Simulation summary

With DFT-PBEsol, we obtain for ordered V₅Ge₁.₅Si₁.₅ (Fmm2) an atomic volume of 13.1 Å3/atom.

Calculations on InSn4Te5 (R-3m) with DFT (r2SCAN) yield an atomic volume of 31.8 Å3/atom.

Calculations on YBiSe₂ (R3̄m) with r2SCAN+rVV10 yield an atomic volume of 30.8 Å3/atom.

Calculations on CdNbO₃Cl (Pnma) with r2SCAN+rVV10 yield an atomic volume of 16.4 Å3/atom.

In the lab, Ag5BiO4 (P21/c) shows a volume of 16.38 Å³/atom (diffraction). With hybrid DFT (HSE06), we obtain for Ag5BiO4 (P21/c) an atomic volume of 17.1 Å3/atom.

Calculations on ScW2Al4 (I4/mmm) with DFT (r2SCAN) yield an atomic volume of 16.5 Å3/atom.

Experiment gives Na2Ti3O7 (P21/m) a volume of 12.16 Å³/atom (diffraction). Calculations on disodium trititanate (P2₁/m) with r2SCANh yield an atomic volume of 12.0 Å3/atom.

Calculations on ScHfSn (P6₃/mmc) with DFT-PBEsol yield an atomic volume of 21.0 Å3/atom.

Calculations on ordered ZnSe₀.₈S₀.₂ (P3m1) with r2SCAN+rVV10 yield an atomic volume of 21.8 Å3/atom.

With r2SCAN+rVV10, we obtain for ordered Ga₀.₂₅Al₁.₇₅O₃ (R3̄) an atomic volume of 8.6 Å3/atom.

With DFT (r2SCAN), we obtain for ZnAlON (Pmc2₁) an atomic volume of 11.1 Å3/atom.

Calculations on Sb₂Te₂S (Pnma) with r2SCAN+rVV10 yield an atomic volume of 30.0 Å3/atom.